Calculated properties

Hf<sub>6</sub>Zn<sub>4</sub>InPb (I4/mmm, tetragonal) | vdW-DF2 | computed band gap: 0.00 eV
HgZn<sub>2</sub>Te<sub>3</sub> (Imm2, orthorhombic), (010) facet, 19.7-Å-thick slab | HISS+SOC | computed band gap: 1.68 eV
Sc<sub>2</sub>BiSe (R3m, rhombohedral), (11-20) facet, 7.8-Å-thick slab | DFT-r2SCAN (remark: doubtful: the gap is so narrow that the bands may be crossed or inverted) | computed band gap: 0.06 eV
CsVSe2 (C2/c), (001) surface, 8.0 Å film | DFT-HSE06 | computed band gap: 1.73 eV
MgZnO2 (Pmma), (100) surface, 14.8 Å film | DFT-HSE06 | computed band gap: 4.01 eV; vs expt.: MgZnO2 (alloy, P63mc): band gap = 4.5 eV (film)
Mg<sub>3</sub>HgTe<sub>3</sub>Se (R3m, rhombohedral) | DFT-r2SCAN | computed band gap: 1.55 eV
AgHg<sub>2</sub>InSe<sub>3</sub>S (Cm, monoclinic) | SCAN | computed band gap: 0.00 eV
WTi2SiC4 (P3m1) | DFT-PBEsol | computed band gap: 0.00 eV
Hf<sub>2</sub>Mn<sub>3</sub>Ga (P6<sub>3</sub>/mmc, hexagonal), (10-10) facet, 4.2-Å-thick slab | DFT-HSE06 | computed band gap: 0.00 eV
Ba<sub>2</sub>Ca<sub>2</sub>SbBiS (I4mm, tetragonal), (100) facet, 7.8-Å-thick slab | rev-vdW-DF2 | computed band gap: 0.00 eV
V6CrRu5 (Immm) | DFT-HSE06 | computed band gap: 0.00 eV
La<sub>2</sub>NBi, (100) thin film, about 7 Å thick, with indium in place of the outermost lanthanum | DFT-PBEsol | computed band gap: 0.00 eV
M'-yttrium orthotantalate (P2/c, monoclinic) | evGW@r2SCAN | computed band gap: 6.54 eV; vs expt.: optical gap = 5.1 eV (at an unstated temperature, from absorption and luminescence, on a powder)
Cs<sub>2</sub>Li<sub>3</sub>I<sub>5</sub> (C2/m, monoclinic), (010) facet, 9.3-Å-thick slab | DFT-PBEsol | computed band gap: 3.85 eV
MgPt<sub>2</sub>Al (P4/mmm, tetragonal), (110) facet, 4.1-Å-thick slab | DFT-HSE06 | computed band gap: 0.00 eV
Pt<sub>3</sub>AuZn<sub>4</sub> (P4/mmm, tetragonal), (110) facet, 4.0-Å-thick slab | HISS | computed band gap: 0.00 eV